| Compound | Space group | System | Theory | Remark | Result | observed |
|---|---|---|---|---|---|---|
| hexagonal SbVSe4 | P-6m2 | (0001) in-plane biaxial strain of -2% | DFT-LDA | - | density of states within about 0.2 eV of the Fermi level 0.493 states/eV per atom; spin polarisation near the Fermi level -24.85 %; largest spin moment on one atom 1.042 μB | - |
| tetragonal ordered MgS0.5Se0.5 | P-4m2 | - | r2SCAN+D3(BJ)-ATM | - | volume 24.1 Å³ per atom | - |
| orthorhombic ZrRuN | Pmn2_1 | - | GGA-PBE | - | volume 13.5 Å³ per atom | - |
| wurtzite ZnSe | P63mc | +0.75% biaxial strain in the (0001) plane | rSCAN | - | energy relative to the unstrained cell 0.822 meV/atom; mean in-plane stress, positive in tension 1.014 GPa | - |
| CrOBr | - | sheet | GGA-PBEsol | - | mean distance to the nearest neighbour 2.128 Å; height between the outermost atoms 5.320 Å; lattice constant a 3.257 Å; lattice constant b 3.835 Å; mean distance from the Cr site to its 4 nearest neighbours 2.000 Å | - |
| hexagonal ordered Hf0.5Zr0.5N | P-6m2 | +1% [1-100] uniaxial strain, lateral dimensions fixed | GGA-PBE | doubtful | mean Fermi velocity 4.573 10⁵ m/s | - |
| monoclinic ordered Hf0.125Ti0.875N | P2/m | (100) in-plane biaxial strain of -1.5% | GGA-PBEsol | - | theoretical band gap 0.00 eV | - |
| Hf2S3O | P21 | -2.4% biaxial strain in the (100) plane, other dimensions held | PET-MAD-S 1.6 (machine-learned potential) | - | energy relative to the unstrained cell 16.78 meV/atom; mean in-plane stress, positive in tension -6.274 GPa | - |
| tetragonal TiWO5 | I4mm | - | GGA-PBEsol | doubtful | mean electron mass 0.37 electron masses | - |
| orthorhombic La2O3 | Pbcn | - | GGA-PBEsol | doubtful | hole mass (harmonic mean over directions) 1.712 m_e | - |
| orthorhombic ordered Ta0.5Nb0.5P | Pmm2 | uniaxially strained by +1.6% along [010] | GGA-PBEsol | - | density of states within about 0.2 eV of the Fermi level 0.171 states/eV per atom | - |
| Eu2Ru5Si9 | I4/mmm | - | PBE+U | - | net moment 0.00 μB per atom | - |
| cubic ordered Ga0.75Al0.25N | P-43m | uniaxially strained by -1% along [111] | GGA-PBEsol | - | static permittivity 9.8 | - |
| tetragonal Li2SbNbO6 | P4/mmm | - | HSEsol | - | theoretical band gap 2.59 eV | - |
| monoclinic Fe5CoSi5 | C2/m | - | GGA-PBE | - | lattice constant a 9.709 Å; lattice constant b 7.434 Å; lattice constant c 7.432 Å; β of the conventional cell 110.1 ° | - |
| hexagonal ordered Cd0.5Zn0.5S | P6_3mc | (10-10) in-plane biaxial strain of -1% | GGA-PBEsol | - | mean electron mass 0.14 electron masses | - |
| NbRu2Al | Fm-3m | - | PET-MAD-S 1.6 (machine-learned potential) | without LO-TO splitting | top optical phonon 291 cm⁻¹ | - |
| orthorhombic VZr2CN2 | Immm | - | PET-OMat-S (machine-learned potential) | - | bulk modulus 227 GPa | - |
| orthorhombic Cd3Se2Te | Cmc2_1 | uniaxially strained by -3.6% along [100] | r2SCAN meta-GGA | - | volume 30.5 Å³ per atom | - |
| orthorhombic PdAuSn8 | C222 | - | GGA-PBEsol | - | density of states within about 0.2 eV of the Fermi level 0.385 states/eV per atom; shear modulus (Hill average) 20.87 GPa; Young's modulus (Hill average) 55.95 GPa; Poisson's ratio (Hill average) 0.340; longitudinal speed of sound in a polycrystal 3.258 km/s; transverse speed of sound in a polycrystal 1.603 km/s | - |
| AlBNP | P-6m2 | - | DFT-LDA | - | theoretical band gap 0.57 eV | - |
| hexagonal InTe | P6_3/mmc | - | LDA (VWN) | doubtful: the gap is so narrow that the bands may be crossed or inverted | theoretical band gap 0.13 eV | InTe (P63/mmc): band gap 2.1 eV (film, 1 layer, scanning tunnelling spectroscopy) |
| monoclinic Li2FeS2O8 | - | - | PBE+U | - | net moment 0.00 μB per atom | - |
| rutile-type WO2 | - | (001) in-plane biaxial strain of +2.4% | GGA-PBEsol | - | volume 11.4 Å³ per atom | unstrained WO2 (P21/c): volume 11.09 Å³/atom (diffraction) |
| rock-salt BaS | Fm-3m | - | HSE06@PBE | - | theoretical band gap 3.12 eV | band gap 3.81 eV (NaCl type, single crystal, 2 K, indirect, X conduction band to Gamma valence band) |
| orthorhombic ordered K0.5Rb0.5AuO2 | Amm2 | (001) in-plane biaxial strain of -1% | PBE+D3 | doubtful: it relaxed to a cell whose proportions differ from the given one's by over 8% | volume 19.7 Å³ per atom | - |
| orthorhombic LuAlO3 | Imma | [100]–[010] shear strain: +1.5% | r2SCAN meta-GGA | - | mean distance to the nearest neighbour 1.944 Å; shortest distance from O to its first shell of neighbours 1.871 Å; longest distance from O to its first shell of neighbours 1.920 Å | - |
| TiPt2Pd | P4mm | - | MACE-MPA-0 (machine-learned potential) | - | volume 15.5 Å³ per atom | - |
| trigonal SnTi4C3Ge2 | P3m1 | - | GGA-PBEsol | - | volume 16.2 Å³ per atom | - |
| rock-salt AgF | - | uniaxially strained by +2.4% along [001] | PET-MAD-S 1.6 (machine-learned potential) | - | volume 15.0 Å³ per atom | unstrained AgF (Fm-3m): volume 14.89 Å³/atom (diffraction) |
| GdAuSb2 | P4/nmm | - | GGA-PBEsol | - | energy of formation -0.73 eV per atom | - |
| monoclinic ordered Sn0.5Ge0.5Te | Cm | - | PET-OMAD-S (machine-learned potential) | doubtful | volume 28.3 Å³ per atom | - |